- GaIn6As6Sb [P1], neutral As vacancy (V_As) (site 3 of 6), periodic cell with 28 atoms: r²SCAN theoretical energy gap between occupied and unoccupied states 0.000 eV
- WSSe [Pm], sheet, 2 layers: HISS theoretical bandgap energy 1.9 eV; vs measured: WSSe (P3m1): optical gap = 1.84 eV (film, 1 layer, photoluminescence band centre)